compound	symmetry	system	functional	remark	result	experimental value
MnPt	P4/mmm	-	HSE06	-	Mn spin moment 4.31 Bohr magnetons	ordered moment 4.3 μB (for Mn, neutron diffraction)
NaV2O5	Pmmn	at the r2SCAN geometry	PBEsol+U	on the structure from r²SCAN, of the electrons alone, at long wavelengths	refraction index 2.89; birefringence 2.17	-
Hg3Se2Br2	C2/m	-	r2SCAN-L	-	heat of formation -0.4 eV atom⁻¹	-
Nd3Ga3Ge2O10S3	P-62c	-	LDA	-	cell volume per atom 15 Å³ per atom	-
Ca2N	R-3m	-	HSE06+D3, Reuss's bound, as under hydrostatic pressure	-	bulk modulus K 38 GPa	bulk modulus 45 GPa (synchrotron powder XRD in a diamond-anvil cell at room temperature)
hcp ruthenium	P63/mmc	-	r2SCAN0	-	cell volume per atom 13 Å³ per atom	volume 13.55 Å³/atom (diffraction)
MnBr2 (manganese(II) bromide)	P-3m1	-	HSE06	-	unit-cell parameter a 3.888 Å; unit-cell parameter c 7.186 Å	a = 3.873, c = 6.272 Å
YTe3	Cmcm	-	MS2	-	cell volume per atom 30 Å³ per atom	-
alpha-antimony trioxide	-	-	optB86b-vdW	-	cell volume per atom 17 Å³ per atom	volume 17.34 Å³/atom (diffraction)
PrPt	Pnma	-	LDA	-	cell volume per atom 23 Å³ per atom	-
chalcopyrite silver gallium selenide	-	-	SCAN	-	elastic constant C33 70.7 GPa; elastic constant C44 21.4 GPa; elastic constant C66 29.1 GPa	C33 70.7 GPa (inelastic neutron scattering), C44 21.2 GPa (inelastic neutron scattering), C66 24.7 GPa (inelastic neutron scattering)
hcp cadmium	P63/mmc	-	revTPSS	-	elastic constant C33 62.2 GPa; elastic constant C44 22.4 GPa; elastic constant C66 42.9 GPa	C33 51.4 GPa (hcp, single crystal), C44 20.4 GPa (single crystal, 298 K), C66 37.6 GPa (hcp, 293 K)